Calculated properties

Compound; Symmetry; System; Theory; Remark; Cell volume per atom [A^3/atom]; measured
MoReIrGe; F-43m; -; GGA-PBEsol; -; 14.6; -
ω-titanium; -; +1% uniaxial strain along [0001]; HSE12s; -; 17.0; unstrained Ti (P63/mmc): volume 17.66 Å³/atom (diffraction)
YAu4Ag2; I4/mmm; +2% biaxial strain in the (001) plane; GGA-PBEsol; -; 19.2; -
carbon tetraiodide; I-42m; -; r2SCAN+D3(BJ); -; 37.3; -
ZrVCu2Ga4; P4mm; -1.5% uniaxial strain along [100]; HSE; -; 15.2; -
C5H3I2N; Fmm2; at 2 GPa; HSE06+D3; -; 14.6; C5H3I2N (Fmm2) at ambient pressure: volume 16.30 Å³/atom (148 K, diffraction)
Ca6CTeCl6; P4/mmm; -; GGA-PBEsol; -; 25.6; -
FeCoSi; P63/mmc; -; r²SCAN; doubtful; 11.2; -
Zr3GeO8; I-42m; at 1.5 GPa; rigid-ion Morse (force field); -; 11.0; Zr3GeO8 (I-42m) at ambient pressure: volume 10.91 Å³/atom (diffraction)
NaLiPb2Cl6; R3; -; MACE-MPA-0 (machine-learned potential); -; 27.8; -
CuIn2PSe2; I-4m2; -; r²SCAN; -; 25.0; -
K2NiF4-type strontium orthostannate; I4/mmm; -3% uniaxial strain along [110]; r²SCAN; -; 14.7; -
cesium lead bromide; Cmcm; +1% uniaxial strain along [100]; r²SCAN; -; 38.9; unstrained CsPbBr3 (Pnma): volume 39.83 Å³/atom (diffraction)
CdZn3SSe3; Cm; -; Stillinger-Weber (force field); -; 23.2; -
gamma-MoNi3; -; +1.2% biaxial strain in the (010) plane; r²SCAN; -; 11.7; unstrained MoNi3 (Pmmn): volume 11.90 Å³/atom (diffraction)
WIr5; Amm2; -1.2% biaxial strain in the (100) plane; GGA-PBEsol; -; 14.1; -